First-principles data

## Hg5S3Se2 (R3m), -1% biaxial strain in the (0001) plane
MACE-MPA-0+D3(BJ) (machine-learned potential) results
volume: 27.2 Å^3/atom

## Cd2ZnTe3 (Imm2, no. 44)
r2SCAN results
volume: 32.6 Å^3/atom

## SnGeSi2O8 (P2/m, no. 10), +1.5% (001) biaxial strain
rigid-ion Morse (force field) results
volume: 9.6 Å^3/atom

## RbLiTa2O6 (R32, no. 155), under 20 GPa
PBEsol results
volume: 11.0 Å^3/atom

## KCuVN2 (P-4m2), +1% uniaxial strain along [110]
SevenNet-0 (machine-learned potential) results
volume: 15.3 Å^3/atom

## CdZn6Se3Te4 (R3m, no. 160), +1% (0001) biaxial strain
PBEsol results
volume: 26.7 Å^3/atom

## Ni (Fm-3m)
PBEsol results
volume: 10.4 Å^3/atom
experiment: volume 10.94 Å³/atom (293 K, diffraction)

## AlB2N3 (Cm, no. 8)
PBE+D3(BJ) results
volume: 9.3 Å^3/atom

## MgCd2ZnSe4 (Pmmm, no. 47), under 3 GPa
PBE results
volume: 21.1 Å^3/atom

## strontium titanium oxide (R3m, no. 160)
PBE results
volume: 12.3 Å^3/atom
experiment: SrTiO3 (Pm-3m): volume 11.91 Å³/atom (diffraction)

## Bi2Sb2S3Se3 (R3m, no. 160), under 2 GPa
PBE+D3(BJ) results
volume: 24.7 Å^3/atom

## Ru2FeSn (Fm-3m, no. 225)
PBEsol results
volume: 14.5 Å^3/atom
experiment: volume 14.91 Å³/atom (diffraction)